Al5N2P2Sb (I-4m2, tetragonal) / GGA-PBEsol / atomic volume 16.9 Å³ per atom
CoInAl4 (Pm, monoclinic) / GGA-PBEsol / average distance from the Al site to its 12 nearest neighbors 2.940 angstrom
Sn8S3Se4Te (P4/mmm, tetragonal) / r²SCAN / atomic volume 26.9 Å³ per atom
VAgCd2 (P4/mmm, tetragonal) / r²SCAN / theoretical density 8.503 g/cm3 / ⟨d_NN⟩ 2.962 angstrom / unit-cell edge length a 4.274 angstrom / c-axis lattice parameter 4.102 angstrom / average distance from the Ag site to its 12 nearest neighbors 2.982 angstrom
cubic Laves phase UIr2 / GGA-PBEsol / atomic volume 17.1 Å³ per atom; vs measured: volume 17.64 Å³/atom (diffraction)
IrPd3 (Pm-3m) / rMS-RPBEl / density of states N(E) averaged over approximately E_F ± 0.2 eV 1.264 states/eV per atom
NaYIn2Br6 (R3, rhombohedral) / GGA-PBEsol (remark: doubtful) / harmonic mean of the directional hole effective masses 5.281 m0
LaCr2Si2 (I4/mmm) / GGA-PBEsol (remark: not the ground state) / density of states N(E) averaged over approximately E_F ± 0.2 eV 1.076 states/eV per atom / maximum local spin moment 2.010 Bohr magnetons
B4P3As (I-42m), -2% uniaxial strain along [001] / GGA-PBEsol / strain averaged over the two transverse directions 0.417 %
Ba2SrIrS6 (Fm-3m, cubic) / vdW-DF-cx (remark: doubtful: a missing or small moment may come from starting with too little spin, or none) / density of states N(E) averaged over approximately E_F ± 0.2 eV 1.343 states/eV per atom
Ti4Ag3Au5 (Imm2, orthorhombic) / TPSS / density of states N(E) averaged over approximately E_F ± 0.4 eV 0.444 states/eV per atom
MnS2 (R-3m, rhombohedral) / HSE / maximum local spin moment 3.386 Bohr magnetons; vs measured: MnS2 (pyrite, Pa-3): ordered moment 5 μB (for Mn)
LaHfP2 (R-3m, rhombohedral) / GGA-PBEsol / formation energy per atom -1.46 eV atom⁻¹
Cd2HgSe3 (P3m1, trigonal), with the lattice vectors of Cd2HgS3 / r²SCAN / ⟨d_NN⟩ 2.552 angstrom / average distance from the Se site to its 4 nearest neighbors 2.555 angstrom
MgHF (I41md, tetragonal) / GGA-PBEsol / energy relative to the ordered Pmn21 structure -2.370 meV atom⁻¹
ZrNiGe2 (P4/nmm, tetragonal) / GGA-PBEsol / density of states N(E) averaged over approximately E_F ± 0.2 eV 0.614 states/eV per atom
BaNd2O4 (Cmcm) / MACE-MPA-0 (machine-learned potential) / bulk modulus B 95 GPa
La2PtLi (Pmc21, orthorhombic) / PET-OMat-S (machine-learned potential) (remark: without LO-TO splitting) / highest Γ-point phonon frequency 357 cm^-1
Ga4Al3N7 (R3m, rhombohedral) / HSEsol / computed E_g (direct) 3.509 eV / harmonic mean of the directional hole effective masses 0.721 m0
Ni7Cu2 (P-31m, trigonal), at 4 GPa / HSE (remark: doubtful: the cells may be in different spin or electronic states, so their differences needn't come from the stated change) / magnetic moment per atom 0.61 μB/atom
NaCuHgSiS4 (I-4), on the lattice of CuAgHgSiS4 / HSE12s / computed E_gap 2.06 eV
Nb11Ru (Immm, orthorhombic), uniaxially strained by +3% along [010] / GFN1-xTB (tight binding) / atomic volume 18.6 Å³ per atom
V2Al (I4/mmm), on the lattice of Nb2Al / LDA / density of states N(E) averaged over approximately E_F ± 0.2 eV 1.291 states/eV per atom / mean Fermi velocity ⟨v_F⟩ 2.089 10⁵ m/s
SrCaIrGaO6 (Cm, monoclinic), uniaxially strained by -1% along [001] / GGA-PBEsol / atomic volume 11.6 Å³ per atom